According to HSE06@PBE, the (100) surface plane of ordered Ga₀.₅Al₀.₅N in Pmn2₁, orthorhombic (9.4 Å thick film) has a calculated smallest direct gap of 3.745 eV.
According to PBE+D3, the (101̄0) surface plane of wurtzite InP in P6₃mc, hexagonal (3.6 Å thick film) has a calculated smallest direct gap of 1.892 eV. In the lab, InP (P63mc) shows a band gap of 1.42 eV (nanostructure, 300 K, photoluminescence).
According to HSE06@PBE, the (010) surface plane of monoclinic Ga₂S₃ in Cc, monoclinic (6.4 Å thick film) has a calculated smallest direct gap of 3.136 eV. When bulk Ga2S3 (monoclinic, Cc) is measured, the band gap is 3.05 eV (single crystal, 300 K, thermoreflectance).
According to HSE06@PBE, the (010) surface of HfZrO4 in Pc (5.0 Å film) has a calculated smallest direct gap of 5.283 eV.
According to r²SCAN+D3(BJ), a two-dimensional structure of bismuth sulfide Bi₂S₃ in R3̄m, rhombohedral (N = 3 layers) has a calculated smallest direct gap of 1.070 eV. When Bi2S3 (Pnma) is measured, the smallest direct gap is 1.7 eV (electrodeposited film).
At the HSE06@PBE level, the (110) surface of zinc-blende GaP in F-43m (13.5 Å film) shows a calculated smallest direct gap of 2.420 eV. In experiments on bulk GaP (F-43m), the smallest direct gap is 2.78 eV (298 K, at zone centre).
At the PBE0@PBE level, monoclinic As₂Se₃ shows a calculated smallest direct gap of 2.986 eV. Measurements on As2Se3 (phase not stated) find a smallest direct gap of 2.0 eV (single crystal, 300 K, optical absorption).
At the PBE0@PBE level, the niobium oxide Nb₂O₅ in Pmmn, orthorhombic shows a calculated smallest direct gap of 5.646 eV. Experiment gives Nb2O5 (orthorhombic, Pbam) a band gap of 3.5 eV.
At the DFT-HSE06 level, the (11-20) surface of MgCdSSe in R3m (4.2 Å film) shows a calculated smallest direct gap of 3.605 eV.
According to PBE+D3(BJ), α-quartz SiO2 in P3221 has a calculated smallest direct gap of 6.567 eV. When SiO2 (P42/mnm) is measured, the optical gap is 8.75 eV (single crystal, 290 K, optical absorption threshold).
At the DFT-PBE level, a film, in (110) orientation, of indium nitride InN (≈11 Å thick, In → Ga substitution at the outermost In sites) shows a calculated smallest direct gap of 0.410 eV.
According to HSE06@PBE, a two-dimensional structure of ordered W₀.₅Mo₀.₅Se₂ in Pmma, orthorhombic (N = 3 layers) has a calculated smallest direct gap of 1.668 eV. Experimentally, bulk W0.5Mo0.5Se2 (alloy, P63/mmc) has a smallest direct gap of 1.6 eV (80 K, reflectance).